DFT results

r²SCAN+rVV10 gives cubic Bi₃K [#221] a theoretical density of 8.82 g/cm3, a formation energy with respect to competing phases of 118 meV atom⁻¹, an energy of cohesion of 2.29 eV/atom and a density of states at the Fermi level of 0.64 per eV per atom.
r2SCAN gives orthorhombic YSiH [#63] (spin-orbit: if heavy) a r2SCAN resistivity of a square wire of width 8 nm at 300 K, including any spin-orbit correction of 30.7 uOhm cm.
Boltzmann equation in PET-OMat, on a structure that the potential relaxed and DFT didn't gives tetragonal NiMg₃O₄ [#123] (temperature: 300, grain: 20) a direction-averaged κL for 20 nm grains at 300 K from the phonon BTE with an MLIP of 8.77 W/(m·K).
r²SCAN+rVV10 predicts that cubic Au₃Lu₃Sb₄ [#220] has a ΔEf of -0.80 eV/atom.
r²SCAN+U predicts that tetragonal Mn₃Ag₄O₈ [#92] has a theoretical density of 6.71 g/cm3 and a formation energy with respect to competing phases of -29 meV atom⁻¹.
r2SCAN gives hexagonal Sc₄SiB₄S [#187] a volume of 13.2 Å^3/atom.
r2SCAN predicts that cubic Be₂FeSi [#216] has a ΔEf of 0.04 eV/atom.
DD-r²SCANH with spin-orbit coupling gives monoclinic SnRhSbO₆ [#7] a DD-r²SCANH Eg(min. direct) − Eg(fundamental) of 0.08 eV.
r2SCAN predicts that rhombohedral IrOs₃NdSb₁₂ [#148] has an elastic shear modulus of 70 GPa and an elastic modulus (E) of 174 GPa.
r²SCAN+rVV10 gives hexagonal AlGaSi₄As₂ [#186] an elastic shear modulus of 55 GPa and an elastic modulus (E) of 136 GPa.
PBEsol gives Sr2GaIrAsO3 [P4/nmm] a B0 of 103 GPa.
r2SCAN gives cubic SnCaN₂ [#227] (temperature: 300) a max. principal κL (300 K, BTE, r2SCAN) of 12.98 W/(m·K), a direction-averaged phonon thermal conductivity of the isotopically pure crystal at 300 K from the Boltzmann transport equation with r2SCAN of 13.36 W/(m·K), a Γ_4ph/Γ_total of heat-carrying phonons at 300 K (r2SCAN, BTE) of 3.8 %, a phonon mean free path at 50% cumulative lattice thermal conductivity at 300 K (BTE, r2SCAN) of 69.0 nm, a κ_lat along the a axis at 300 K from the phonon Boltzmann equation in r2SCAN of 12.98 W/(m·K) and a b-axis κl at T = 300 K obtained by solving the BTE with the r²SCAN functional of 12.98 W/(m·K).
r2SCAN predicts that Hf2TiGeO8 [I-4] has a B0 of 230 GPa.
r²SCAN+U predicts that monoclinic Mn₅Co₃O₁₆ [#8] has a theoretical density of 5.00 g/cm3 and a formation energy with respect to competing phases of 99 meV atom⁻¹.
r2SCAN predicts that K4Pr2Se2S5 [P2] (remark: 4f moments left out) has a net magnetic moment μ of 0.00 μ_B/atom.
HSE06 gives orthorhombic WNd₂O₆ [#19] a volume of 14.7 Å^3/atom. Experiment gives WNd2O6 (C2/c) a volume of 13.86 Å³/atom (diffraction).
HSE06 gives cubic Cu₃Sc₃Sb₄ [#220] a computed Eg^dir of 0.64 eV and a computed band gap with SOC of 0.45 eV.
r²SCAN+rVV10 predicts that monoclinic MoK₂O₄ (001) [#12] (another cut) has a γ_surf of 0.46 J/m².
anisotropic Eliashberg theory in r²SCAN gives orthorhombic OsSm₃ [#62] a Tc (anisotropic Eliashberg, r2SCAN) of 0.4 K.
HSE06 gives MgZnAsI [P-3m1] a computed Eg^dir of 1.81 eV.
r2SCAN predicts that the (111) surface of Ni2B [Fm-3m] (no spin) has an electron work function of 4.63 eV.
r²SCAN+rVV10 predicts that hexagonal CdCsAs [#194] has a net magnetic moment μ of 0.00 μ_B/atom.
r2SCAN predicts that L11 PtCo (0001) [#166] has a γ_surf of 1.85 J/m².
r2SCAN gives hexagonal Nb₅Sc₄C₄N₅ [#186] an elastic shear modulus of 191 GPa and an elastic modulus (E) of 462 GPa.